InP$_2$N$_3$ (Cm) | RPBE | cell volume per atom 15.2 Å3/atom
yttrium oxytungstate (Cmce) | PET-MAD-S 1.6 (machine-learned potential) | cell volume per atom 12.9 Å3/atom [experiment: Y2WO6 (P212121): volume 13.01 Å³/atom (diffraction)]
PdIr (R$\bar{3}$m) | GGA-PBEsol | cell volume per atom 14.3 Å3/atom
Sn$_2$SSe (P4/nmm) | GGA-PBEsol | cell volume per atom 25.0 Å3/atom
cubic rhenium(VI) oxide, started as R-3c | LDA | cell volume per atom 13.2 Å3/atom [experiment: volume 13.02 Å³/atom (diffraction)]
Sc$_3$Si$_2$N$_3$O$_4$ (I$\bar{4}$m2), at 10 GPa | r²SCAN | cell volume per atom 9.1 Å3/atom
CdMg3SeTe3 (Pmm2) | MACE-MPA-0 (machine-learned potential) | cell volume per atom 33.1 Å3/atom
TlO$_4$Cl (F$\bar{4}$3m) | SevenNet-l3i5 (machine-learned potential) | cell volume per atom 19.6 Å3/atom [experiment: volume 18.36 Å³/atom (diffraction)]
Ag5CuSn2 (Pmm2) | PET-OMAD-S (machine-learned potential) | cell volume per atom 17.4 Å3/atom
NiCu$_4$ (C2/m), +1% biaxial strain in the (100) plane | PET-MAD-S 1.6 (machine-learned potential) | cell volume per atom 11.3 Å3/atom
Hf2N (P42/mnm) | LDA | cell volume per atom 14.7 Å3/atom
GaBNP (P$\bar{6}$m2) | r²SCAN+D4 | cell volume per atom 16.5 Å3/atom
KAlSTe (Pmm2) | r²SCAN | cell volume per atom 32.2 Å3/atom
rock salt gadolinium(III) nitride, at 8 GPa | r²SCAN | cell volume per atom 14.7 Å3/atom [experiment: GdN (Fm-3m) at ambient pressure: volume 15.62 Å³/atom (diffraction)]
ReMoO6 (P4/mmm) | GGA-PBEsol | cell volume per atom 13.5 Å3/atom
GeSi$_9$ (R3m), +1.6% uniaxial strain along [0001] | PET-OMAD-S (machine-learned potential) | cell volume per atom 20.5 Å3/atom
CdZnTe$_2$ (P3m1) | PET-OMat-S (machine-learned potential) | cell volume per atom 32.9 Å3/atom
VSiC$_2$ (P6$_3$mc) | PET-MAD-S 1.6 (machine-learned potential) | cell volume per atom 10.9 Å3/atom
Sr$_2$ZrSnO$_6$ (I4/m) | SevenNet-l3i5+D3(BJ) (machine-learned potential) | cell volume per atom 13.8 Å3/atom
NbWSi$_4$ (C2/m), +2.25% biaxial strain in the (100) plane | PET-OMat-S (machine-learned potential) | cell volume per atom 14.8 Å3/atom
AuCuSn$_8$ (C222), +2% uniaxial strain along [100] | MACE-MPA-0 (machine-learned potential) | cell volume per atom 25.6 Å3/atom
SnBi$_2$Se$_2$Te$_2$ (R3m) | LDA | cell volume per atom 29.5 Å3/atom
GaPSe$_4$ (I$\bar{4}$) | PET-OMat-S (machine-learned potential) | cell volume per atom 28.2 Å3/atom
GeSi$_3$ (Cm), +1% uniaxial strain along [100] | GFN1-xTB (tight binding) | cell volume per atom 22.6 Å3/atom
Li$_4$MnNi$_3$O$_8$ (R$\bar{3}$m) | PBE+U | cell volume per atom 8.8 Å3/atom
zinc diselenite (Pbcn) | GGA-PBEsol | cell volume per atom 13.3 Å3/atom
ZrNbN$_2$ (P$\bar{6}$m2), -0.5% biaxial strain in the (0001) plane | MACE-MPA-0 (machine-learned potential) | cell volume per atom 11.3 Å3/atom
CaVGeO5 (C2/c) | PBE+U | cell volume per atom 12.3 Å3/atom
Ni$_4$SiGe$_3$ (Pmn2$_1$), -1.5% uniaxial strain along [001] | LDA | cell volume per atom 12.3 Å3/atom
InGa$_5$PAs$_5$ (Cm), +1.5% biaxial strain in the (010) plane | PBE+D3(BJ) | cell volume per atom 24.2 Å3/atom
IrRhCo$_8$ (P3m1) | GGA-PBE | cell volume per atom 11.8 Å3/atom
Hf$_3$MoN$_4$ (Imm2) | PET-OMat-S (machine-learned potential) | cell volume per atom 11.2 Å3/atom